MgSc4C2S [P-6m2] by DFT-PBEsol → atomic volume 17 Å³/atom
RbNaCdSe2 [Cccm] by vdW-DF-cx → atomic volume 30 Å³/atom
Co2Ag2Cu3 [C2/m] by DFT-PBEsol → atomic volume 13 Å³/atom
Au5In [P2/m] by DFT-PBEsol → atomic volume 18 Å³/atom
WInO4 [P21/c] by DFT-PBEsol → atomic volume 12 Å³/atom
Mg4Au2In [R-3m] by DFT-r2SCAN → atomic volume 20 Å³/atom
AlB2-type TaB2 [P6/mmm] by DFT (LDA) → atomic volume 9 Å³/atom; vs measured: volume 8.98 Å³/atom (diffraction)
Ge4Se5O3 [P1] by MACE-MPA-0 (machine-learned potential) → atomic volume 24 Å³/atom